NbTaAg2O6 [R3] by PBEsol → formation energy -2.0 eV per atom
CsCl-type RuV by PBE → formation energy -0.2 eV per atom
CoWHfSi2 [I-4m2] by PET-OMat-S (machine-learned potential) → formation energy -0.3 eV per atom
WTiZrSi6 [P2] by WC (remark: doubtful: it includes the strain energy of another functional's geometry) → formation energy -0.5 eV per atom
Ni3IrSi4 [Pm] by PBEsol (remark: doubtful: it includes the strain energy of another functional's geometry) → formation energy -0.6 eV per atom
Ta3LaBa3O12 [R3m] by PBEsol → formation energy -3.1 eV per atom
Sn4WTi [Fdd2] by PBE (remark: doubtful: it includes the strain energy of another functional's geometry) → formation energy 0.0 eV per atom
Al2InSc2N5 [I4/mmm] by r2SCAN (remark: doubtful: it includes the strain energy of another functional's geometry) → formation energy -1.3 eV per atom
SnSiGe2 [Pm], ordered Pm structure with 56% unlike-atom pairs by PET-MAD-S 1.6 (machine-learned potential) → formation energy 0.1 eV per atom
Al3N2P [P3m1] by PBEsol → formation energy -0.9 eV per atom
SnSi2CGe2 [I-4m2] by PBEsol → formation energy 0.4 eV per atom
In2GeSiO7 [Cm] by LDA (remark: doubtful: it includes the strain energy of another functional's geometry) → formation energy -2.2 eV per atom
Al2Se2ClBr [Pmm2] by r2SCAN (remark: doubtful: it includes the strain energy of another functional's geometry) → formation energy -1.2 eV per atom
SnTiSrBaO6 [I-4] by PBE (remark: doubtful: it includes the strain energy of another functional's geometry) → formation energy -2.6 eV per atom
Al2Ga3YN6 [P3m1] by LDA (remark: doubtful: it includes the strain energy of another functional's geometry) → formation energy -1.2 eV per atom
ZrSi5Ge6 [Pmm2] by PBEsol → formation energy 0.1 eV per atom
HgZnSeTe [R3m] by PBEsol → formation energy -0.3 eV per atom
BiCuCoAg [P3m1] by RPBE (remark: doubtful: it includes the strain energy of another functional's geometry) → formation energy 0.6 eV per atom
Heusler MoCo2Si [Fm-3m] by SevenNet-l3i5 (machine-learned potential) → formation energy -0.2 eV per atom
Ni4CoSi10 [C2/m] by r2SCAN (remark: doubtful: it includes the strain energy of another functional's geometry) → formation energy -0.4 eV per atom
ZnS [P3m1] by PET-OMat-S (machine-learned potential) → formation energy -0.8 eV per atom; vs lab value: ZnS (F-43m): formation enthalpy -206 kJ/mol (298 K, thermochemical tables)
GeSnSeTe [P-6m2] by SCAN (remark: doubtful: it includes the strain energy of another functional's geometry) → formation energy -0.1 eV per atom
AlInCu2Te4 [I-4] by PBEsol → formation energy -0.2 eV per atom
InFeSm4 [F-43m] by PBE → formation energy -0.2 eV per atom